DFT results

[r²SCAN] NbMnGe (P-62m, hexagonal): volume = 15.4 Å³ per atom [lab value: volume = 14.94 Å³/atom (diffraction)]